B2 YAg; r2SCAN+rVV10; volume: 23.5 Å³ per atom; vs lab value: volume = 23.70 Å³/atom (diffraction)